formula, space group, system, functional, remark, result, experiment
SnPbSSe, -, atomically thin sheet, HSEsol, -, theoretical minimum direct band gap 1.205 eV, -
InAl5N6, P3m1, +1.8% shear strain between [0001] and [11-20], PBEsol, -, hole effective mass (harmonic mean over directions) 0.773 m_e; elastic strain energy 0.982 meV/atom; shear component of the stress tensor 1.546 GPa, -
CdZnTe2, Pmn21, "+2% biaxial strain in the (001) plane, other dimensions held", PBE+D3, -, elastic strain energy 8.557 meV/atom; average in-plane stress (tensile positive) 2.055 GPa, -
cubic BaZrO3, -, -, CHGNet 0.3.0+D3(BJ) (machine-learned potential), -, volume 15.2 A^3/atom, volume = 14.73 Å³/atom (diffraction)
HfTiN, Pm, -, LDA, doubtful: it includes the strain energy of another functional's geometry, ΔEf -1.72 eV/atom, -
Zn2SSe, P3m1, "+3% biaxial strain in the (0001) plane, other dimensions held", PBEsol, -, theoretical minimum direct band gap 1.310 eV, -
RbAlO2, Pna21, -, PBE, -, hole effective mass (harmonic mean over directions) 1.944 m_e, -
AgCuAl4, P4/mmm, -, PBE, -, volume 18.0 A^3/atom, -
FeCoNi, Imm2, +2% biaxial strain in the (001) plane, MEAM (force field), -, elastic strain energy 8.580 meV/atom; average in-plane stress (tensile positive) 5.957 GPa, -
Cd3Br4Cl2, P-1, -2.4% biaxial strain in the (100) plane, r²SCAN+D3(BJ), -, unit-cell parameter a 6.704 Å; lattice constant b 6.655 Å; c 6.661 Å; density 4.987 g/cm³; mean nearest-neighbour distance 2.692 Å; shortest Br–neighbor distance in the first coordination shell 2.753 Å, -
BiSbSe3, Cc, -, PBE, -, "unit-cell parameter a 10.88 Å; lattice constant b 7.963 Å; c 7.314 Å; density 6.184 g/cm³; mean nearest-neighbour distance 2.718 Å; ∠(a, c) of the conventional cell 105.7 deg", -
InCrO3, Pnma, -, PBE+U, -, max. atomic spin moment ms 2.910 μ_B, "ordered moment = 2.5 μB (for Cr, 1.5 K, neutron powder diffraction)"
marcasite-type RuAs2, Pnnm, +1.5% uniaxial strain along [010], SevenNet-l3i5 (machine-learned potential), -, wavenumber of the lowest-lying optical phonon at the Brillouin zone centre (negative if imaginary) 85.99 cm⁻¹, -
GaAs, P63/mmc, -, LDA, doubtful: it includes the strain energy of another functional's geometry, energy difference ΔE with respect to the zincblende phase 296.9 meV/atom, -
CaGa2, Fd-3m, -, PET-OMat-S (machine-learned potential), without LO-TO splitting, highest optical phonon frequency at Γ 199 cm⁻¹, -
ZrSi5N8, I-4, -, GFN1-xTB (tight binding), -, average electron effective mass 4.13 m_e, -
HfSiC2, R3m, +1.5% biaxial strain in the (0001) plane, revPBE, -, theoretical minimum direct band gap 1.357 eV, -
As, Pm-3m, -, r²SCAN+D3(BJ), -, electronic density of states near the Fermi level (within about 0.2 eV) 0.388 states/eV per atom, -
W4Se7Te, P3m1, +2% biaxial strain in the (0001) plane, PBE+D3(BJ), -, volume 21.0 A^3/atom, -
Cd2STe, P4/mmm, -, PBE, -, electronic density of states near the Fermi level (within about 0.2 eV) 0.221 states/eV per atom; mean magnitude of the group velocity on the Fermi surface 5.049 10⁵ m/s, -
CoAl2, Cmcm, on the lattice of TiAl2, LDA, -, electronic density of states near the Fermi level (within about 0.2 eV) 0.580 states/eV per atom, -
MgZnO2, R3m, -0.75% biaxial strain in the (10-10) plane, PET-OMAD-S (machine-learned potential), without LO-TO splitting, highest optical phonon frequency at Γ 541 cm⁻¹, -
Sr2GaNbN4, P4mm, -, r2SCAN, doubtful, average electron effective mass 0.37 m_e, -
ZrTi3O8, C222, +3% biaxial strain in the (010) plane, PW91, -, theoretical minimum direct band gap 2.005 eV, -